Simulation summary

When Co2VAl (space group Fm-3m) is calculated with r2SCAN+rVV10, the maximum on-site magnetic moment is 1.12 μ_B, the magnetic polarization J is 0.50 T, the unsigned degree of spin polarisation at E_F is 100 % and the E(lowest non-FM order) − E(FM) is 108 meV per magnetic atom. Experiment gives it an ordered moment of 0.92 μB (for Co) and a saturation moment per atom of 0.412 μB (L2_1/B2, partial B2 disorder).
When W3Os (space group Pm-3n) is calculated with PBE, the calculated band gap is 0.00 eV. As measured, it has a band gap of 0 eV (A15, a metal, no gap).
When GaCo4Mn (space group P3m1) is calculated with r2SCAN, the mass density is 8.60 g/cc, the energy relative to competing phases is -12 meV/atom, the crystal binding energy relative to isolated atoms is 4.33 eV atom⁻¹ and the Fermi-level density of states is 0.21 per eV per atom.
We ran G₀W₀@r2SCAN on Hf2GeO6 (space group C2/c) and found that its minimum direct gap from r²SCAN-based G₀W₀ is 6.49 eV and its smallest vertical gap minus band gap by single-shot GW on r2SCAN orbitals is 0.09 eV.
We ran r2SCAN on sodium nitrate (NaNO3) (space group P-1) and found that its r2SCAN-calculated ε_inf is 2.13.
When Os4EuB4 (space group P42/nmc) is calculated with PBE, the atomic volume is 12.2 Å³ per atom.
We ran r2SCAN+U on TiInO3 (space group R-3) (no spin) and found that its atomic volume is 18.7 Å³ per atom.
When BBO (BaB2O4) (space group P21/c) is calculated with r2SCAN+rVV10, the bulk modulus K is 113 GPa. Measurements on BaB2O4 (phase not stated) find a bulk modulus of 60.6 GPa.
When MnCs4S4 (space group P-1) (compare: mixture) is calculated with PBEsol against the same mixture, the PBEsol decomposition energy ΔE_decomp (compound minus competing-phase mixture) is 59 meV/atom.
We ran r2SCAN on AuIrF6 (space group P-1) and found that its mass density is 7.34 g/cc, its energy relative to competing phases is 31 meV/atom and its crystal binding energy relative to isolated atoms is 3.38 eV atom⁻¹.
When silicon diphosphide (SiP2) (space group Pnnm) is calculated with r2SCAN+rVV10, the calculated band gap is 0.00 eV. In the lab, SiP2 (phase not stated) shows a band gap of 2.0 eV.
We ran r2SCAN on NiCo2FeB4 (space group Pmm2) and found that its ΔH_f is -0.26 eV atom⁻¹.
When R8 Si (space group R-3) is calculated with r2SCAN, the ΔH_f is 0.20 eV atom⁻¹.
When PuSrBa2O6 (space group P21/c) is calculated with r2SCAN (remark: the magnetic order is undecided), the magnetic moment per atom is 0.00 Bohr magnetons per atom.
We ran HSE06 on ZrMgLa2O6 (space group P21/c) and found that its calculated min. direct gap is 5.98 eV, its mass density is 6.16 g/cc and its energy relative to competing phases is 17 meV/atom.
When FeRe2O8 (space group C2/m) is calculated with HSE06, the atomic volume is 17.7 Å³ per atom.
When CrPdKF6 (space group F-43m) is calculated with r2SCAN+U, the magnetic moment per atom is 0.56 Bohr magnetons per atom.
We ran r2SCAN+rVV10 on alpha-Al2O3 (space group R-3c) and found that its magnetic moment per atom is 0.00 Bohr magnetons per atom.
When AuCs6O2Cl (space group P-6m2) is calculated with r2SCAN, the ΔH_f is -1.21 eV atom⁻¹.
We ran r2SCAN on CsNi(SeH)Se (space group P21/m) and found that its atomic volume is 27.3 Å³ per atom.
When diniobium nitride (Nb2N) (space group P-3m1) is calculated with r2SCAN, the mass density is 8.08 g/cc, the energy relative to competing phases is 133 meV/atom, the crystal binding energy relative to isolated atoms is 6.80 eV atom⁻¹ and the Fermi-level density of states is 0.40 per eV per atom. In the lab, Nb2N (hexagonal close-packed, P63/mmc) shows a density of 8.31 g/cm³.
We ran HSE06 on Be2K2O3 (space group I213) and found that its calculated band gap is 4.27 eV.
When Pb7TaS2 (space group P-3m1) is calculated with r2SCAN+rVV10, the ΔH_f is -0.39 eV atom⁻¹.
When K2WO4 (space group C2/m) is calculated with HSE06, the calculated band gap is 6.19 eV.